Computed values

[rigid-ion Morse (force field)] Mg3Zn2O5 [R-3m]: volume per atom = 9.3 Å^3/atom
[SevenNet-0 (machine-learned potential)] L10 iron palladium: volume per atom = 13.8 Å^3/atom
[RPBE] PbSi₃C₂Ge₂ [Cm], biaxially strained by +1% in the (001) plane, cell otherwise fixed: average DOS within approximately ±0.2 eV of the Fermi level = 0.255 states/eV per atom
[PBE+D3(BJ)] ordered CdS₀.₆Se₀.₄ [R3m]: calculated band-gap energy = 0.61 eV
[DFT-PBEsol] Mg2TlAlCl8 [Cmmm]: first-shell Cl bond distance (max.) = 2.423 Å
[AM05] yttrium gallium aluminum phosphide YGa₂AlP₄ [Pm]: harmonic mean of the directional hole effective masses = 0.968 mₑ
[PET-OMat-S (machine-learned potential)] Fe-Pt-Pd compound Fe₉PtPd₂ [Cmmm], [100], [010] shear strain component = +5.4%: strain energy = 1.110 meV atom⁻¹, stress in shear = 0.671 GPa
[DFT-PBEsol] ZnV2O6 [C2], +1.5% uniaxial strain along [001], other dimensions held (remark: doubtful): harmonic mean of the directional hole effective masses = 3.063 mₑ
[DFT-PBEsol] Ti-Al-Ru compound TiAlRu₂ [P4/mmm]: D_calc = 8.418 g/cc, average nearest-neighbor distance = 2.604 Å, cell length a = 3.019 Å, cell parameter along the c axis = 5.995 Å, ⟨d_NN⟩ (Al site, 14-fold coordination) = 2.776 Å
[DFT-PBE] MnFeF4, sheet: DOS at the Fermi level = 1.315 states/eV per atom, spin polarization around the Fermi energy = -100 %, maximum local spin moment = 4.652 μ_B
[DFT-PBEsol] Bi₂Te₂Se, freestanding sheet, in-plane ε_xx = ε_yy = +1%: calculated minimum vertical band gap = 1.128 eV
[DFT (r2SCAN)] bcc vanadium metal: average DOS within approximately ±0.2 eV of the Fermi level = 1.673 states/eV per atom, average Fermi velocity = 4.124 10⁵ m/s, Drude plasma energy ħω_p averaged over directions = 8.188 eV, orientationally averaged ρλ figure of merit = 3.535 10⁻¹⁶ Ω m² [experiment: plasma energy 5.16 eV (Drude fit by eye to infrared optical constants)]
[LDA (VWN)] lanthanum lutetium aluminum oxide LaLuAl₂O₆ [P4/mmm], 10 GPa: calculated band-gap energy = 3.18 eV
[DFT-PBE] ordered Ga₀.₆Al₀.₄P₀.₂As₀.₈ [R3m], +1% [0001] uniaxial strain: cell length a = 4.019 Å, cell parameter along the c axis = 49.79 Å, D_calc = 4.247 g/cc, average nearest-neighbor distance = 2.456 Å, smallest first-neighbour distance of phosphorus = 2.400 Å, first-shell P bond distance (max.) = 2.442 Å
[DFT-PBE] gold palladium lead oxide Au₂PdPbO₄ [I-4m2]: formation enthalpy = -0.15 eV atom⁻¹
[r²SCAN+rVV10] Sr2HfTiO6 [Pmm2], +1.5% biaxial strain in the (010) plane: electron effective mass = 1.77 mₑ
[MACE-MPA-0 (machine-learned potential)] ordered W₀.₅Mo₀.₅ [Cmmm], -3.6% equibiaxial strain in (001): volume per atom = 15.3 Å^3/atom
[MACE-MPA-0 (machine-learned potential)] NiRu3Si8 [Pm-3m]: formation enthalpy = -0.32 eV atom⁻¹
[DFT (r2SCAN)] gallium indium nitride Ga₂InN₃ [P6₃mc] (remark: doubtful: it includes the strain energy of another functional's geometry): formation enthalpy = -0.39 eV atom⁻¹
[DFT-PBE] indium orthoniobate [P2₁/c]: volume per atom = 11.7 Å^3/atom [experiment: InNbO4 (P2/c): volume 11.96 Å³/atom (diffraction)]
[DFT-PBEsol] tantalum titanium carbide TaTiC₂ [P4/mmm]: average DOS within approximately ±0.2 eV of the Fermi level = 0.294 states/eV per atom, average Fermi velocity = 6.998 10⁵ m/s, arithmetic mean of the Voigt and Reuss shear moduli = 228.8 GPa, E_VRH = 550.3 GPa, elastic stiffness c11 = 602.3 GPa, elastic stiffness c12 = 205.2 GPa
[HSE06@PBE] ordered Cd₀.₂₅Zn₀.₇₅S [P3m1], +1.2% [1-100] uniaxial strain: calculated band-gap energy = 2.66 eV [experiment: Cd0.25Zn0.75S (alloy, P63mc): band gap 3.2 eV (film, optical absorption)]
[rev-vdW-DF2] GeIn₂S₂Te₂ [R3m]: D_calc = 5.743 g/cc, average nearest-neighbor distance = 2.704 Å, cell length a = 3.752 Å, cell parameter along the c axis = 44.21 Å, ⟨d_NN⟩ (In site, 6-fold coordination) = 2.967 Å
[PBE+D3(BJ)] TiSnS₃Te [P3m1], +1% equibiaxial strain in (0001): cell length a = 3.642 Å, cell parameter along the c axis = 11.88 Å, D_calc = 4.747 g/cc, average nearest-neighbor distance = 2.558 Å, smallest first-neighbour distance of tin = 2.575 Å, first-shell Sn bond distance (max.) = 2.579 Å
[optB86b-vdW] tungsten mononitride [P6₃/mmc]: average DOS within approximately ±0.2 eV of the Fermi level = 0.408 states/eV per atom, average Fermi velocity = 7.941 10⁵ m/s
[DFT-PBE] rock-salt SiC [Fm-3m]: average DOS within approximately ±0.2 eV of the Fermi level = 0.144 states/eV per atom
[PET-OMat-S (machine-learned potential)] FeSe [P63/mmc], at 3 GPa: min. optical phonon freq. at Γ (imag. as negative) = 108.8 cm-1
[DFT-PBEsol] TiSiC₂ [P3m1], -2.4% [11-20] uniaxial strain (remark: doubtful): harmonic mean of the directional hole effective masses = 0.753 mₑ
[DFT (r2SCAN)] Li4Cr3Ni3O12 [F222]: total magnetic moment per atom = 0.45 μB/atom
[DFT-PBEsol] ordered MgSi₀.₅Ge₀.₅N₂ [Pc]: cell length a = 5.088 Å, b lattice parameter = 5.389 Å, cell parameter along the c axis = 8.279 Å, D_calc = 3.800 g/cc, average nearest-neighbor distance = 1.844 Å, conventional-cell β = 127.8 °
[GFN1-xTB (tight binding)] indium gallium aluminum nitride In₄GaAlN₆ [Cm], -1.2% [100] uniaxial strain: strain energy = 0.681 meV atom⁻¹, longitudinal stress in uniaxial tension (+) or compression (−) = -1.172 GPa
[HSE06@PBE] ordered Sn₀.₅Ge₀.₅O₂ [Pmn2₁], +1% equibiaxial strain in (010): calculated band-gap energy = 2.22 eV